{"compound": "IrLu₃O₆", "space_group": "R3̄, no. 148", "method": "r2SCAN", "remark": "doubtful", "harmonic mean of the directional hole effective masses [mₑ]": 2.344}
{"compound": "2H-aluminum nitride", "method": "GLLB-SC", "harmonic mean of the directional hole effective masses [mₑ]": 0.757}
{"compound": "Be₃Hg₂Se₅", "space_group": "R3m, no. 160", "method": "r2SCAN", "harmonic mean of the directional hole effective masses [mₑ]": 0.218}
{"compound": "strontium peroxide (SrO₂)", "space_group": "C2/c, no. 15", "method": "GLLB-SC", "remark": "doubtful: the differences between the cells may be largely numerical noise or rounding", "harmonic mean of the directional hole effective masses [mₑ]": 2.108}
{"compound": "AlGaNb2O8", "space_group": "Cm", "system": "-0.5% uniaxial strain along [001]", "method": "r2SCAN", "remark": "doubtful", "harmonic mean of the directional hole effective masses [mₑ]": 2.648}
{"compound": "potassium lanthanum sulfide (KLaS₂)", "space_group": "R3̄m, no. 166", "method": "PBEsol+D3", "harmonic mean of the directional hole effective masses [mₑ]": 0.753}
{"compound": "Zn₃PbSe₂Te₂", "space_group": "Pmm2, no. 25", "system": "on the lattice of CdZn3Se2Te2", "method": "PBEsol", "remark": "doubtful", "harmonic mean of the directional hole effective masses [mₑ]": 0.349}
{"compound": "CsAs₄N₃O₆", "space_group": "P6/mmm, no. 191", "system": "+1.8% shear strain between [1-100] and [11-20]", "method": "GAM", "remark": "doubtful", "harmonic mean of the directional hole effective masses [mₑ]": 2.924}
{"compound": "NbBiBa₂O₆", "space_group": "R3, no. 146", "method": "mBJ", "harmonic mean of the directional hole effective masses [mₑ]": 2.232}
{"compound": "ZnNaSeH", "space_group": "R3̄m, no. 166", "method": "PBEsol", "harmonic mean of the directional hole effective masses [mₑ]": 0.574}
{"compound": "Zn₃Mg₃S₂Se₄", "space_group": "P3m1, no. 156", "method": "PBEsol", "harmonic mean of the directional hole effective masses [mₑ]": 0.395}
{"compound": "C2H5N11O2", "space_group": "P-1", "method": "r2SCAN+D3(BJ)-ATM", "remark": "doubtful", "harmonic mean of the directional hole effective masses [mₑ]": 8.843}
{"compound": "face-centered cubic argon", "system": "at 1.5 GPa", "method": "r2SCAN+D3(BJ)", "remark": "doubtful", "harmonic mean of the directional hole effective masses [mₑ]": 1.939}
{"compound": "ordered Ba₁.₅Sr₀.₅GeO₃", "space_group": "P3̄m1, no. 164", "system": "+2% biaxial strain in the (10-10) plane", "method": "rMS-RPBEl", "harmonic mean of the directional hole effective masses [mₑ]": 1.003}
{"compound": "PtLiRbF₆", "space_group": "P3̄1c, no. 163", "method": "SCAN+rVV10", "remark": "doubtful", "harmonic mean of the directional hole effective masses [mₑ]": 7.374}
{"compound": "InPd₂Zr₂As", "space_group": "I4̄2d, no. 122", "method": "PBEsol", "remark": "doubtful", "harmonic mean of the directional hole effective masses [mₑ]": 0.481}
{"compound": "WSe2", "space_group": "P-6m2", "system": "+3% biaxial strain in the (0001) plane, other dimensions held", "method": "TM", "harmonic mean of the directional hole effective masses [mₑ]": 0.843, "measured": "WSe2 (monolayer, P63/mmc): hole mass = 0.45 m_e (monolayer, temperature dependence of Shubnikov-de Haas oscillation amplitude)"}
{"compound": "AlGa₃BAs₅", "space_group": "R3m, no. 160", "method": "r2SCAN", "remark": "doubtful: the gap is so narrow that the bands may be inverted", "harmonic mean of the directional hole effective masses [mₑ]": 0.131}
{"compound": "Zn₃Se₂S", "space_group": "Pm, no. 6", "method": "mBJ", "harmonic mean of the directional hole effective masses [mₑ]": 0.522}
{"compound": "ordered Al₀.₂₅Ga₀.₇₅Te₀.₂₅Se₀.₂₅S₀.₅", "space_group": "P1, no. 1", "system": "P1 order with 50% unlike pairs", "method": "r2SCAN+D3(BJ)", "harmonic mean of the directional hole effective masses [mₑ]": 0.466, "energy per atom referenced to the Cm atomic arrangement [meV/atom]": 14.98}
{"compound": "C12H9NOS2", "space_group": "P21/c", "system": "at 1 GPa", "method": "SCAN+rVV10", "harmonic mean of the directional hole effective masses [mₑ]": 1.613}
{"compound": "Ba2ZnO3", "space_group": "Immm", "system": "+1% uniaxial strain along [100]", "method": "PBEsol", "harmonic mean of the directional hole effective masses [mₑ]": 1.439, "ΔE vs. the undeformed cell [meV/atom]": 0.402, "uniaxial stress σ (positive in tension) [GPa]": 0.895}
{"compound": "GaSiO₃", "space_group": "P3̄1m, no. 162", "method": "LDA", "harmonic mean of the directional hole effective masses [mₑ]": 0.576}
{"compound": "C₁₂H₁₂S₄", "space_group": "P2₁/c, no. 14", "system": "at 1 GPa", "method": "rVV10", "remark": "doubtful: the cell isn't fully relaxed", "harmonic mean of the directional hole effective masses [mₑ]": 0.817}